Simulation summary

compound & space group & case & measured & theory & remark & result \\
\hline
AuIRb2 & R3m & - & - & PET-OMat-S (machine-learned potential) & without LO-TO splitting & highest Γ-point phonon frequency 84 cm-1 \\
Ti2NbAl5 & Pmmm & - & - & HSE06 & - & lowest q = 0 optical phonon frequency ν_opt (minus sign if imaginary) 164.5 cm-1 \\
SiGe & P3m1 & at 4.5 GPa & Si0.5Ge0.5 (diamond-type random alloy, Fd-3m): highest zone-centre phonon 490 cm⁻¹ (film, 300 K, Raman scattering) & Tersoff (force field) & without LO-TO splitting & highest Γ-point phonon frequency 474 cm-1 \\
CdKNaS2 & I-4m2 & - & - & r2SCAN+D3(BJ) & - & cell volume per atom 24.8 Å^3/atom \\
Cd3Zn2Se3STe & Cm & -1% uniaxial strain along [010] & - & Stillinger-Weber (force field) & - & cell volume per atom 26.0 Å^3/atom \\
In3Pd2 & P-3m1 & - & - & r2SCAN & without LO-TO splitting & highest Γ-point phonon frequency 175 cm-1 \\
AlSc3Ru2 & P4/mmm & - & - & PBEsol & without LO-TO splitting & highest Γ-point phonon frequency 329 cm-1 \\
AlTa2W & P4/mmm & - & - & PBEsol & - & cell volume per atom 16.5 Å^3/atom \\
AlSbTeZn & R3m & - & - & LDA (VWN) & - & calculated lowest direct band-gap energy E_dir 0.937 eV \\
cubic perovskite O3SiSr & - & +3% uniaxial strain along [110], other dimensions held & unstrained O3SiSr (monoclinic): refractive index 1.599 (at 589 nm, smaller of two listed indices) & HSE06+BSE & - & BSE refractive index at 589 nm 2.010 \\
MoO8SiY2 & I-4 & +2.4% biaxial strain in the (001) plane, other dimensions held & - & PBEsol & - & ε_s 17.7 \\
As3Cd2PSi2 & C2 & - & - & MACE-MPA-0 (machine-learned potential) & - & bulk elastic modulus 67 GPa \\
AlCaCu & I4/mmm & - & - & mBEEF & - & electronic density of states near the Fermi level (within about 0.2 eV) 0.322 states/eV per atom; structural energy difference relative to the P-62m form -45.20 meV atom⁻¹ \\
F2NaO2 & C2/m & - & - & HSE06 & - & cell volume per atom 13.0 Å^3/atom \\
AgAlHg2SSe3 & Cm & - & - & evGW@r2SCAN & - & calculated lowest direct band-gap energy E_dir 0.993 eV \\
HfO3Sr & Cmcm & +3% biaxial strain in the (001) plane, other dimensions held & unstrained HfO3Sr (cubic perovskite, Pm-3m): band gap 6.1 eV & DD-r2SCANH+SOC & - & calculated E_g 5.70 eV \\